According to PBEsol, at 300 K with vibrations, zircon-type yttrium arsenate (space group I41/amd) has a PBEsol volume at 300 K including vibrational effects of 13.12 A^3/atom. Experiment gives YAsO4 (I41/amd) a volume of 12.40 Å³/atom (diffraction).